Formula  Space group  System  experimental value  Functional  Remark  Result
monoclinic NiP2  -  -  -  DFT (r2SCAN)  without LO-TO splitting  maximum zone-center phonon frequency (no LO-TO splitting) 470 cm^-1
Cd4HfSnO8  P2/m, monoclinic  +0.5% equibiaxial strain in (010)  -  MACE-MPA-0 (machine-learned potential)  -  E(ε) − E(0) 0.529 meV atom⁻¹; average in-plane normal stress (+ tensile, − compressive) 1.265 GPa
AgAsBr4  P2/m  at 1 GPa  -  DFT (LDA)  -  cell length a 6.097 Å; cell length b 3.824 Å; unit-cell edge length c 6.566 Å; crystal density 5.455 g/cm^3; nearest-neighbor distance averaged over all atoms 2.633 Å; mean As-site bond distance (CN = 6) 2.639 Å
VBiAl2O6  R3, rhombohedral  -  -  DFT-PBE  -  mean density of states in a window of roughly ±0.2 eV centred on EF 0.542 states/eV per atom; spin polarization P close to the Fermi level 100 %; maximum local spin moment 1.812 μB
CoCuGe2  Pmn21, orthorhombic  -1% equibiaxial strain in (100)  -  DFT-PBEsol  -  mean density of states in a window of roughly ±0.2 eV centred on EF 0.390 states/eV per atom; E(ε) − E(0) 1.252 meV atom⁻¹; average in-plane normal stress (+ tensile, − compressive) -1.320 GPa
Ti2Nb2CN3  Pmmm, orthorhombic  (100) in-plane biaxial strain of +2%, no out-of-plane cell relaxation  -  DFT-PBEsol  -  nearest-neighbor distance averaged over all atoms 2.172 Å; smallest first-neighbour distance of niobium 2.148 Å; longest Nb bond length in the first coordination shell 2.225 Å
Mo3ReS8  Pmm2, orthorhombic  -  -  PBE+D3(BJ)  -  cell length a 3.134 Å; cell length b 12.05 Å; unit-cell edge length c 5.451 Å; crystal density 5.894 g/cm^3; nearest-neighbor distance averaged over all atoms 2.392 Å; smallest first-neighbour distance of molybdenum 2.397 Å
Ni3In3Sn2  Pm  -  -  WC  doubtful: it includes the strain energy of another functional's geometry  ΔEf -0.08 eV/atom
InN  F-43m  -1% uniaxial strain along [111]  unstrained InN (P63mc): volume 15.39 Å³/atom (diffraction)  DFT (LDA)  -  atomic volume 15.2 Å³/atom
CrS2  -  two-dimensional crystal  -  DFT-PBEsol  -  softest optical mode frequency at q = 0 (negative if unstable) 270.1 cm^-1
wurtzite InAs  P63mc  +2% biaxial strain in the (0001) plane  -  GFN1-xTB (tight binding)  -  softest optical mode frequency at q = 0 (negative if unstable) 19.95 cm^-1
As  -  sheet  -  DFT-PBE  -  mean 2D Young's modulus 31.65 N/m
BaCaHf2O6  P4/mmm, tetragonal  in the unit cell of BaSrHf2O6  -  DFT-PBE  -  theoretical band gap 3.61 eV
Bi2InGaO6  P-6m2, hexagonal  under 1.5 GPa pressure  -  WC  -  atomic volume 14.5 Å³/atom
Ba2ZrTiO6  P4/mmm, tetragonal  under uniaxial strain of +3% in the [001] direction  -  rigid-ion Morse (force field)  -  atomic volume 14.1 Å³/atom
NbWV2O8  P2/m, monoclinic  under uniaxial strain of +1.5% in the [100] direction  -  MACE-MPA-0 (machine-learned potential)  -  atomic volume 11.7 Å³/atom